Simulation summary

TiNiZn₂ (Fm-3m) by GGA-PBEsol => E_form -0.24 eV atom⁻¹
PbHfO₂S (P4/mmm) by GGA-PBE => mean atomic volume 17.7 Å^3/atom
VB (Fm-3m) by PET-OMAD-S (machine-learned potential) => mean atomic volume 9.6 Å^3/atom [expt.: VB (Cmcm): volume = 9.43 Å³/atom (diffraction)]
ZrTiS₄ (P3m1) by rev-vdW-DF2 => mean atomic volume 21.0 Å^3/atom
Ge₂SnZrO₆ (Fm-3m) by GGA-PBE => mean atomic volume 13.7 Å^3/atom
CdHgZnTe₃ (P3m1) by PBE+D3 (remark: doubtful: it includes the strain energy of another functional's geometry) => E_form -0.25 eV atom⁻¹
Zr₃S₄Se₂ (P-3m1) by DFT-LDA => calculated band gap 0.00 eV
YGa3 (Pm-3m) by r²SCAN (remark: doubtful) => ⟨v_F⟩ 8.037 10⁵ m/s
Al₄HfZrC₅ (R3m), -1.5% biaxial strain parallel to (0001) by r²SCAN => mean atomic volume 11.6 Å^3/atom
AuSn₂Sb₂ (C222), uniaxially strained by -2.25% along [100] by DFT-LDA => density of electronic states g(E) within roughly 0.2 eV on either side of the Fermi level 0.477 states/eV per atom
CdZnSnGeO₆ (R3), +1.8% [0001]/[1-100] shear strain by GGA-PBE (remark: doubtful) => harmonic average of the effective mass of holes over crystal directions 2.458 mₑ
InSe, sheet by PW91 => calculated band gap 1.39 eV
Sn₃Bi₂ (Pn-3m) by SevenNet-0 (machine-learned potential) => E_form 0.13 eV atom⁻¹
Ge₂VSbTe₅ (P3m1), +0.8% biaxial strain parallel to (0001) by revPBE => density of electronic states g(E) within roughly 0.2 eV on either side of the Fermi level 0.433 states/eV per atom, spin polarisation near the Fermi level 88.74 %, maximum site-projected spin moment 2.174 μB
Pb₂SSe (R-3m), (0001) plane strained biaxially by +4.5%, remaining dimensions unchanged by TPSS => calculated minimum direct energy gap 0.677 eV [expt.: unstrained PbS0.5Se0.5 (alloy, Fm-3m): band gap = 0.33 eV (300 K)]
PbCdGeS₄ (I-4), (001) plane strained biaxially by +2.4%, remaining dimensions unchanged by GGA-PBEsol => mean NN distance 2.369 Å, smallest first-neighbour distance of cadmium 2.542 Å, maximum distance from Cd to its first-shell neighbors 2.542 Å
K₆ZnTe₄ (P6₃mc), +2% biaxial strain parallel to (0001) by AM05 => calculated band gap 1.70 eV
VAsBr (Cmmm), at 3 gigapascals by HSE03 => total magnetic moment per atom 0.11 μB per atom
Ti₃Nb₂N₅ (R-3m), +1.6% biaxial strain parallel to (10-10) by GGA-PBEsol => lattice strain perpendicular to the (10-10) planes -1.197 %
Mn₅FeSn₂ (Amm2) by PET-OMat-S (machine-learned potential) => mean atomic volume 13.1 Å^3/atom
Mg2Al5 (I4/mmm), -1.2% uniaxial strain along [110] by MEAM (force field) => mean atomic volume 18.3 Å^3/atom
MoCl6 (Im-3m) by r2SCAN+rVV10 => mean atomic volume 33.6 Å^3/atom
Li₂La₂V₃O₁₀ (I4/mmm) by PBE+U => mean atomic volume 11.8 Å^3/atom
MnFe₂Co₄Ni₅ (Pmm2) by MEAM (force field) => mean atomic volume 11.2 Å^3/atom